When H6MgV2 [No. 166] is calculated with DFT-PBE, the density ρ is 3.64 g/cc, the formation energy ΔEcp relative to the most competing phases is 1 meV/atom, the cohesive energy (E_coh) is 3.07 eV atom⁻¹ and the total density of states (TDOS) at EF is 0.10 per eV per atom.
When BC2Re5 [No. 156] is calculated with DFT-r2SCAN, the bulk elastic modulus is 410 GPa.
When BaGaGeH [No. 156] is calculated with DFT-HSE06, the magnetic moment is 0.00 μ_B/atom.
We ran r²SCAN+rVV10 on TlC4F [P1] and found that its computed Eg^dir is 0.13 eV.
When Ca2PbO4 (Pbam) is measured, the optical gap is 2.94 eV (from a Tauc plot, at an unstated temperature, by diffuse reflectance, on a powder). We ran DFT-HSE06 on calcium orthoplumbate [No. 55] and found that its computed Eg^dir is 3.06 eV and its bandgap calculated with spin–orbit coupling (SOC) is 2.77 eV.
We ran r²SCAN+rVV10 on Na2MnSe2 [Ibam] and found that its computed energy band gap is 2.47 eV.
When CaIn2P2 [No. 194] is calculated with DFT-r2SCAN, the bulk elastic modulus is 60 GPa.
We ran DFT-r2SCAN on V4CNH2 [P2/c] and found that its computed energy band gap is 0.00 eV.
We ran r²SCAN+rVV10 on F8GeSc2 [No. 9] and found that its mean atomic volume is 15.8 Å^3/atom.
We ran DFT-PBEsol on Ag2Re4O13 [P2/m] and found that its mean atomic volume is 13.3 Å^3/atom.
When Hg5Na13 [No. 164] is calculated with DFT-PBE, the mean atomic volume is 28.6 Å^3/atom.
We ran DFT-PBE on Eu3Ge2 [P4/mbm] and found that its magnetic moment is 4.26 μ_B/atom.